First-principles data

GW (G₀W₀@PBE) predicts that B3PAsSb in P3m1 has a theoretical energy gap of 1.03 eV. DFT-PBEsol predicts that CdAl in Fd-3m has a theoretical energy gap of 0.00 eV. PBE0 gives In5Al2GaSe8 in C2 (on the lattice of In5Al2GaTe8) a theoretical energy gap of 1.59 eV. r²SCAN+D4 gives norsethite BaMgC2O6 in R-3c (at 16 GPa) a theoretical energy gap of 4.77 eV. DFT-PBEsol predicts that PtTe in P6_3mc has a theoretical energy gap of 0.00 eV. When PtTe (orthorhombic) is measured, the band gap is 0 eV (a metal, no gap). DFT-PBE predicts that HfZr3O8 in R-3m has a theoretical energy gap of 3.39 eV. DFT-PBEsol predicts that Li3Ge in Fm-3m has a theoretical energy gap of 0.00 eV. LAK predicts that Ca2HgSb in Fm-3m (+3% biaxial strain in the (111) plane) has a theoretical energy gap of 0.00 eV. DFT-PBEsol gives GaAlTe3 in Cm a theoretical energy gap of 0.22 eV. DFT (LDA) gives In4PAs2Sb in R3m (+2% biaxial strain in the (0001) plane) a theoretical energy gap of 0.00 eV. DFT-HSE06 gives zirconium titanate in I-4m2 (+2% biaxial strain in the (001) plane) a theoretical energy gap of 3.45 eV. As measured, unstrained ZrTiO4 (alloy, Pbcn) has a band gap of 3.65 eV (diffuse reflectance at room temperature). GLLB-SC gives InGaAl2P4 in P-42m (-2.4% uniaxial strain along [001]) a theoretical energy gap of 2.52 eV. DFT-PBEsol predicts that MgHgTe2 in Fd-3m has a theoretical energy gap of 0.00 eV. WC gives γ-Fe2SiO4 in Fd-3m a theoretical energy gap of 0.00 eV. DFT-r2SCAN predicts that cubic double perovskite BYNO (+1.5% biaxial strain in the (001) plane, other dimensions held) has a theoretical energy gap of 3.42 eV. In experiments on unstrained Ba2YNbO6 (Fm-3m), the band gap is 3.8 eV (powder, diffuse reflectance). DFT-PBEsol predicts that beta-quartz GeO2 in P6222 has a theoretical energy gap of 3.24 eV. Experiment gives GeO2 (rutile, P42/mnm) a band gap of 4.6 eV. HSE06@PBE predicts that Hg2TeO3 in Pma2 (remark: doubtful: the step to a band edge, which was taken from another method's bands, may not hold here) has a theoretical energy gap of 2.80 eV. HSE06+D3(BJ) predicts that Cd4HgS5 in Imm2 (+2% biaxial strain in the (001) plane) has a theoretical energy gap of 1.66 eV. DFT-HSE06 gives a 2D form of GeSb2Se2Te2 (remark: doubtful: the k-points may have missed a band edge, or a crossing of bands) a theoretical energy gap of 0.49 eV. HSE06@PBE predicts that GeSi3O8 in C2/m (at 6 GPa) has a theoretical energy gap of 6.21 eV. rev-vdW-DF2 predicts that SnMgO2 in Aem2 has a theoretical energy gap of 1.16 eV. DFT-r2SCAN gives B2AsSb in P-4m2 (-2% biaxial strain in the (001) plane) a theoretical energy gap of 0.72 eV. DFT-PBEsol predicts that Ge6Si5C in P3m1 (at 5 GPa) has a theoretical energy gap of 0.00 eV. vdW-DF-C09 predicts that WMoN2 in P-6m2 (+1.2% biaxial strain in the (0001) plane) has a theoretical energy gap of 0.00 eV. HSEsol gives BVC2 in P6_3mc (remark: doubtful: the step to a band edge, which was taken from another method's bands, may not hold here) a theoretical energy gap of 0.00 eV. PBE0@PBE gives boron nitride in Fmm2 a theoretical energy gap of 5.41 eV. Measurements on BN (hexagonal, P63/mmc) find a band gap of 6.0 eV (direct). DFT (LDA) predicts that a 2D form of AuHO2 (+1.5% uniaxial strain along a shortest lattice vector, other dimensions held) has a theoretical energy gap of 1.15 eV. GW (G₀W₀@LDA) gives LiCuO2 in C2/m (at 5 GPa) a theoretical energy gap of 1.54 eV. DFT-r2SCAN gives CaMn2SbBi in P3m1 a theoretical energy gap of 0.00 eV. DFT-r2SCAN predicts that IrCoNiSi6 in P3m1 has a theoretical energy gap of 0.00 eV. DFT-PBE predicts that CdHg2Zn2S5 in Imm2 (+0.75% biaxial strain in the (010) plane) has a theoretical energy gap of 0.55 eV. DFT-PBEsol gives Ba2TiTaO6 in P4/mmm (+3.38% shear strain between [100] and [001]) a theoretical energy gap of 0.00 eV.